Calculated properties

crystal, space group, theory, remark, heat of formation [eV atom⁻¹], lab value
Ta5Ga3, #140, PET-OMat-S (machine-learned potential), -, -0.25, "formation enthalpy = -226.4 kJ/mol (powder, direct synthesis calorimetry at 1373 K)"
CaMgBi, #139, LDA, doubtful: it includes the strain energy of another functional's geometry, -0.70, -